Calculated properties

Within DFT-HSE06, Ag₂HgSnS₂Se₂ [C2] is found to have a volume of 27 Å^3/atom.
Within r²SCAN+D3(BJ)-ATM, Cs₃H₂F [Fmmm] is found to have a volume of 29 Å^3/atom.
Within PET-OMat-S+D3(BJ) (machine-learned potential), HfZrSnSe₆ [P312] ((0001) plane strained biaxially by -1%) is found to have a volume of 25 Å^3/atom.
Within DFT-PBEsol, SrPbS₂ [P4/mmm] is found to have a volume of 26 Å^3/atom.
Sc₂MnAuC [P4/mmm] was studied in optPBE-vdW (remark: not the ground state), where its volume equals 16 Å^3/atom.
Within DFT-PBEsol, strontium metaborate (SrB₂O₄) [Cccm] is found to have a volume of 11 Å^3/atom. In experiments on SrB2O4 (Pbcn), the volume is 12.26 Å³/atom (293 K, diffraction).
Within DFT-PBEsol, ScNi₂Si [P6₃/mmc] is found to have a volume of 13 Å^3/atom.
HfZr2TiN4 [Pmmm] was studied in SevenNet-l3i5 (machine-learned potential), where its volume equals 12 Å^3/atom.
Within PET-OMat-S+D3(BJ) (machine-learned potential), B1 zinc oxide ([001] axis strained uniaxially by +1.5%) is found to have a volume of 10 Å^3/atom. In experiments on unstrained ZnO (P63mc), the volume is 11.90 Å³/atom (293 K, diffraction).
hafnium ditelluride (HfTe₂) [P6₃mc] (external pressure of 6 GPa) was studied in rVV10, where its volume equals 28 Å^3/atom.
SrMg₂PtPb [Fmm2] was studied in DFT-PBEsol, where its volume equals 25 Å^3/atom.
Ga2TeS [R3m] was studied in PET-OMat-S+D3(BJ) (machine-learned potential), where its volume equals 26 Å^3/atom.
Within HSE06+D3(BJ), SrTl₂O₂ [R3̄m] is found to have a volume of 20 Å^3/atom.
Sr₄Ir₂Pt₂C₃N [Fmmm] was studied in DFT-PBEsol, where its volume equals 19 Å^3/atom.
Within N12, TiWTaC₃ [P3m1] is found to have a volume of 10 Å^3/atom.
La₂NbVO₈ [I4̄m2] was studied in OFR2, where its volume equals 16 Å^3/atom.